Computed values

[r2SCAN] Na2Cu3O4 [Immm]: crystallographic density Dx = 5.047 g/cc, average nearest-neighbor distance = 2.033 Å, a = 2.927 Å, b-axis length = 5.337 Å, unit-cell edge length c = 12.66 Å, mean bond length between the Cu site and its 4 nearest neighbours = 1.961 Å
[mBJ] monoclinic MgZn7O8 [Cm]: computed electronic band gap = 2.87 eV
[r2SCAN] tetragonal EuAgTeF [P4/nmm]: electron effective mass m* = 0.23 mₑ
[HSE06] orthorhombic molybdic oxide (MoO3) [Cmcm], +1% axial strain in the [010] direction: computed electronic band gap = 1.10 eV [expt.: unstrained MoO3 (Pnma): optical gap = 3.05 eV (approximate)]
[r2SCAN] Lu4AsSb2Bi [P2/m] (remark: doubtful: it includes the strain energy of another functional's geometry): formation energy from the elements = -1.22 eV per atom
[PBEsol] trigonal MgBeHg4Se6 [P3m1]: V/N = 26.5 Å³/atom
[rVV10] triclinic C4H5NO4S [P-1], +1% (100) biaxial strain: V/N = 10.0 Å³/atom [expt.: unstrained C4H5NO4S (P-1): volume = 10.29 Å³/atom (150 K, diffraction)]
[SevenNet-0 (machine-learned potential)] NbFe2B4 [Immm]: isotropic shear modulus μ (Hill approximation) = 65.36 GPa, VRH Young's modulus = 180.8 GPa, ν_VRH = 0.383, polycrystalline longitudinal sound velocity = 7.201 km s⁻¹, vt (polycrystal) = 3.131 km s⁻¹, Debye temperature from elastic constants = 509.6 K
[r2SCAN] Re2MoS6, ultrathin sheet: near-Fermi-level density of states (DOS, window half-width ≈ 0.2 eV) = 0.734 states/eV per atom
[PBEsol] MgAgInTe3 [Cm] (remark: doubtful): hole effective mass (harmonic mean over directions) = 0.167 mₑ
[r2SCAN] cubic Ba2UCdO6 [Fm-3m]: computed electronic band gap = 2.03 eV
[r2SCAN+D3(BJ)] Ti2SnSe6 [P-31m]: V/N = 23.5 Å³/atom
[HSE06+D3] orthorhombic CH3Cl3Sn [Pnma], P = 1 GPa: computed minimum direct band gap = 5.219 eV
[vdW-DF-C09] tetragonal Ca2Sr2SiGe [P-4m2]: formation energy from the elements = -0.55 eV per atom
[PBEsol] tetragonal Cs2NbO3F [I4mm]: formation energy from the elements = -2.61 eV per atom
[r2SCAN] monoclinic Nb3WPt4Si4 [Pm]: V/N = 15.1 Å³/atom
[PBEsol] rhombohedral Sn3Si3C8 [R3m], P = 3 GPa: near-Fermi-level density of states (DOS, window half-width ≈ 0.4 eV) = 0.057 states/eV per atom
[PBEsol] monoclinic Hg3BiI3 [Pm], -4.5% axial strain in the [010] direction: V/N = 38.5 Å³/atom
[PBEsol] γ-zirconium monohydride [P42/mmc], +1.6% (001) biaxial strain: near-Fermi-level density of states (DOS, window half-width ≈ 0.2 eV) = 0.532 states/eV per atom, E(ε) − E(0) = 2.222 meV/atom, half-trace of the in-plane stress tensor (compression negative) = 2.171 GPa
[v2-sregTM] tetragonal nickel thioindate (NiIn2S4) [I-4]: net magnetization = 0.29 μ_B/atom
[PBEsol] orthorhombic Fe2Pd3Ni3 [Pmmm], -3% (001) biaxial strain, out-of-plane dimension fixed: E(ε) − E(0) = 35.41 meV/atom, half-trace of the in-plane stress tensor (compression negative) = -16.20 GPa
[LDA] cubic monocalcium silicate perovskite [Pm-3m], -1.5% (001) biaxial strain: electron effective mass m* = 0.41 mₑ
[r2SCAN50] Na2SnSeTe [P21/m] (remark: doubtful): strong optical absorption onset E_onset at 10 μm⁻¹ = 3.391 eV, reflectance R at λ = 589 nm = 18.32 %
[SevenNet-0 (machine-learned potential)] LiTlTiF6 [P312], +3% biaxial strain in the (0001) plane, other dimensions held: E(ε) − E(0) = 5.382 meV/atom, half-trace of the in-plane stress tensor (compression negative) = 1.592 GPa
[MACE-MPA-0 (machine-learned potential)] tetragonal Ti2TaAl [P4/mmm] (remark: without LO-TO splitting): top zone-centre optical mode = 262 1/cm
[PBEsol] rutile MoO2 [P42/mnm], +0.75% biaxial strain in the (110) plane: near-Fermi-level density of states (DOS, window half-width ≈ 0.2 eV) = 0.469 states/eV per atom, degree of spin polarisation around EF = 37.17 %, largest atomic spin magnetic moment = 1.258 μB, E(ε) − E(0) = 1.999 meV/atom, half-trace of the in-plane stress tensor (compression negative) = 4.139 GPa
[PET-OMat-S (machine-learned potential)] trigonal Cd2Hg4S5Se [P3m1] (remark: without LO-TO splitting): top zone-centre optical mode = 273 1/cm
[r2SCAN+rVV10] orthorhombic TiNiCu4Al2 [Pmmm], +2% (010) biaxial strain, out-of-plane dimension fixed: computed electronic band gap = 0.00 eV
[MACE-MPA-0+D3(BJ) (machine-learned potential)] α-cristobalite silicon dioxide: ΔE (vs. P1 phase) = -53.93 meV/atom
[PET-MAD-S 1.6 (machine-learned potential)] trigonal Ni2Pd4Cu3Sn3 [P3m1]: V/N = 14.7 Å³/atom
[r2SCAN+rVV10] monoclinic Mo5CrN6 [C2/m]: near-Fermi-level density of states (DOS, window half-width ≈ 0.4 eV) = 0.487 states/eV per atom, degree of spin polarisation around EF = 6.73 %, largest atomic spin magnetic moment = 2.532 μB
[r2SCAN] triclinic MnFeAu4Pd3 [P-1], ordering with P-1 symmetry, 100% of pairs unlike: V/N = 15.8 Å³/atom